## Tb2Mo4Al3C3 (space group C2/m, no. 12)
r2SCAN, with faces that a learned potential relaxed and DFT didn't results
formation energy of a 5 nm particle, from slabs that a learned potential relaxed and DFT didn't: -0.176 eV per atom

## YAl2Si2 (space group P-3m1, no. 164)
r²SCAN results
theoretical band gap: 0.00 eV
experimental value: band gap = 0 eV (CaAl2Si2 type, a metal, no gap)

## CsLaTe2 (space group R-3m, no. 166)
r2SCAN+rVV10 results
volume: 42.9 Å³ per atom

## Ta3N5 (space group C2/m, no. 12)
r²SCAN results
volume: 12.9 Å³ per atom
experimental value: Ta3N5 (Cmcm): volume = 12.82 Å³/atom (diffraction)

## Al2O3: α-Al2O3 with 1 F and 2 O added, in charge state −1, structure 22eda2
r²SCAN results
energy from the start: -0.27 eV

## BaRh2B2 (space group Fddd)
r²SCAN results
density: 7.57 g/cm³
energy above competing phases: 45 meV/atom
cohesive energy: 5.57 eV/atom
states at Fermi level: 0.24 per eV per atom

## TlAlF6 (space group P21/c)
HSE results
theoretical least direct gap: 5.39 eV

## CaPtSi (space group I41md, no. 109)
r²SCAN results
theoretical band gap: 0.00 eV